Computed values

* HfSiO₄ (hafnium(IV) silicate) [F4̄3m], +1.2% strain applied along the [110] axis: DFT (r2SCAN) average volume per atom 23.0 Å^3/atom; vs measured: unstrained HfSiO4 (I41/amd): volume 10.73 Å³/atom (diffraction)
* YCoFeGe₂ [I4̄m2]: DFT (r2SCAN) average volume per atom 15.6 Å^3/atom
* ordered Mg₀.₃₇₅Hg₀.₁₂₅Zn₀.₅Te [P3m1]: DFT (r2SCAN) average volume per atom 31.4 Å^3/atom
* SnBiSe₃ [R3̄], (0001) in-plane biaxial strain of -0.8%: vdW-DF2 average volume per atom 33.2 Å^3/atom